{"compound": "NbNiH3", "space_group": "Cmcm", "method": "r²SCAN", "incompressibility [GPa]": 193}
{"compound": "Zr2TiN", "space_group": "Immm", "method": "r²SCAN", "incompressibility [GPa]": 148}
{"compound": "alpha-CuGaO2", "method": "r²SCAN", "incompressibility [GPa]": 175, "expt.": "bulk modulus = 202 GPa (delafossite, powder)"}
{"compound": "Sc5Ni2Sb", "space_group": "I4/mcm", "method": "r²SCAN", "incompressibility [GPa]": 80}